intermetallic W<sub>2</sub>Pt<sub>2</sub>AlCu in P4mm, periodic 1/1 multilayer by MACE-MPA-0 (machine-learned potential) → formation energy -0.28 eV atom⁻¹
Ru2CuAl2 in I4mm by GGA-PBEsol → calculated band gap E<sub>g</sub> 0.00 eV
intermetallic Ca<sub>2</sub>LiCdGa<sub>6</sub> in P-4m2, periodic 1/1 multilayer by GGA-PBEsol → cell volume per atom 19.7 Å³/atom
PbZnSeTe, sheet, two layers, turned 180°, Se over a hollow by PET-OMAD-S+D3(BJ) (machine-learned potential) → interlayer binding energy of the bilayer 0.529 J m-2
lithium copper aluminum selenide LiCuAl<sub>2</sub>Se<sub>4</sub> in I-4 by HSE06 hybrid DFT → effective mass of electrons 0.20 mₑ
HfTiPd2Ni2Al2 in P-4m2, 1 + 1 superlattice by MACE-MPA-0 (machine-learned potential) → arithmetic mean of the Voigt and Reuss shear moduli 27.68 GPa, Young's modulus (Voigt–Reuss–Hill average) 78.11 GPa, Poisson's ratio (Voigt–Reuss–Hill average) 0.411, polycrystalline longitudinal sound velocity 4.613 km s⁻¹, polycrystalline shear wave velocity 1.794 km s⁻¹, elastic Debye temperature θ<sub>D</sub> 247.0 K
SrNiCuAu in Pc, 2 + 2 superlattice by r2SCAN meta-GGA → mean interatomic distance between copper and its 6 nearest neighbouring atoms 2.486 Å, mean interatomic distance between gold and its 6 nearest neighbouring atoms 2.633 Å
Ba2PtCuBi2 in P-6m2 by PET-MAD-S 1.6 (machine-learned potential) → cell volume per atom 31.2 Å³/atom
InBr (indium(I) bromide) in Fm-3m by DFT-LDA → formation energy -0.77 eV atom⁻¹; vs expt.: InBr (Cmcm): formation enthalpy = -175.3 kJ/mol, or -0.9084 eV/atom (298.15 K)
intermetallic MnIr<sub>2</sub>Co in P4/mmm by GGA-PBEsol → magnetic moment per atom 0.48 μB per atom
intermetallic NbFeNi<sub>2</sub> in P4/mmm by GGA-PBEsol → average DOS within approximately ±0.4 eV of the Fermi level 0.792 states/eV per atom, spin polarization ratio near the Fermi energy -48.46 %, largest local magnetic moment (spin contribution) 0.893 μ_B, magnetocrystalline anisotropy energy (positive for an easy axis) 0.003 meV/atom, magnetocrystalline anisotropy energy density (positive for an easy axis) 0.038 MJ/m³, orbital magnetic moment of the most magnetic element 0.035 μ_B
ordered Ta<sub>0.5</sub>Nb<sub>0.5</sub>Mo<sub>3</sub> in P4/mmm, periodic 1/1 multilayer by r2SCAN meta-GGA → crystallographic density D<sub>x</sub> 10.90 g/cm³, average nearest-neighbor distance ⟨d<sub>NN</sub>⟩ 2.759 Å, cell parameter a 4.505 Å, c lattice constant 6.379 Å, mean interatomic distance between niobium and its 8 nearest neighbouring atoms 2.758 Å, mean interatomic distance between tantalum and its 8 nearest neighbouring atoms 2.761 Å
BaHI (barium hydride iodide) in P4/nmm by GLLB-SC → effective mass of electrons 0.48 mₑ
Sr<sub>2</sub>Zn<sub>2</sub>In<sub>4</sub>SnPb in P4mm, periodic 2/2 multilayer by GAM (remark: doubtful: the k-mesh, or the interpolation on it, may be too coarse) → average DOS within approximately ±0.4 eV of the Fermi level 0.342 states/eV per atom
Ag<sub>2</sub>GeSTe<sub>2</sub> in Cmc2<sub>1</sub> by optB88-vdW (remark: doubtful: it includes the strain energy of another functional's geometry) → formation energy -0.04 eV atom⁻¹
ZrSnSe2S2 in P-4, 2 + 2 superlattice by GGA-PBEsol (remark: doubtful) → static dielectric constant 11.6
intermetallic CaCu<sub>2</sub>Sn<sub>2</sub> in C2/m by HSE12s → calculated band gap E<sub>g</sub> 0.00 eV
intermetallic MnFeIr<sub>4</sub>Co<sub>2</sub> in Pmmm, periodic 2/2 multilayer by GGA-PBEsol (remark: not the ground state; doubtful) → cell volume per atom 12.4 Å³/atom
RbTlK<sub>2</sub>Cd<sub>2</sub>O<sub>4</sub> in P4mm, periodic 1/1 multilayer by SevenNet-l3i5+D3(BJ) (machine-learned potential) → cell volume per atom 22.5 Å³/atom
RbBrF in I4/mmm by G0W0+BSE → E<sub>b</sub>^exc of the direct-exciton ground state 2.671 eV, refractive index at 589 nm including excitonic effects 1.629
Tl<sub>2</sub>Ag<sub>2</sub>SeS in P4mm, periodic 1/1 multilayer by r2SCAN meta-GGA → threshold energy for strong absorption (10 per micrometer) 1.329 eV, reflectance at 589 nm 35.48 %, n(589 nm) 3.659, extinction coefficient κ (λ = 589 nm) 0.990, n(193 nm) 1.619, extinction coefficient κ (λ = 193 nm) 2.021
In2Ga2P2AsSb in C2, 3 + 3 superlattice by GGA-PBEsol (remark: doubtful: the gap is so narrow that the bands may be inverted) → hole effective mass (harmonic mean over directions) 0.060 mₑ
intermetallic Cu<sub>2</sub>Al in Pnma by GGA-PBEsol → formation energy -0.21 eV atom⁻¹; vs expt.: Cu2Al (phase not stated): formation enthalpy = -16.5 kcal/mol (298 K)
SnZnSSe in P3m1 by rev-vdW-DF2 → calculated band gap E<sub>g</sub> 0.85 eV
Sc<sub>3</sub>BiSbTe in P2/c, periodic 2/2 multilayer by r2SCAN meta-GGA → formation energy -1.12 eV atom⁻¹
CrFeIrPt in Pmm2, 1 + 1 superlattice by BEEF-vdW (remark: not the ground state; doubtful: it includes the strain energy of another functional's geometry) → formation energy -0.02 eV atom⁻¹
intermetallic MgHfZrIn in Pmmm, periodic 2/2 multilayer by HISS → calculated band gap E<sub>g</sub> 0.00 eV
NiAs-type IrSn by SOGGA → cell volume per atom 19.0 Å³/atom; vs expt.: volume = 19.05 Å³/atom (diffraction)
Ir3Ge2 in P-3m1 by PET-OMat-S (machine-learned potential) → compression modulus 205 GPa
neodymium manganese rhenium germanide Nd<sub>2</sub>MnReGe<sub>2</sub> in P-4m2, periodic 1/1 multilayer by PET-OMat-S (machine-learned potential) → cell volume per atom 21.2 Å³/atom
Ti<sub>2</sub>C (dititanium carbide) in P-3m1 by GGA-PBEsol → cell volume per atom 12.9 Å³/atom
cubic perovskite barium zirconate by PET-OMat-S (machine-learned potential) → cell volume per atom 15.2 Å³/atom; vs expt.: volume = 14.73 Å³/atom (diffraction)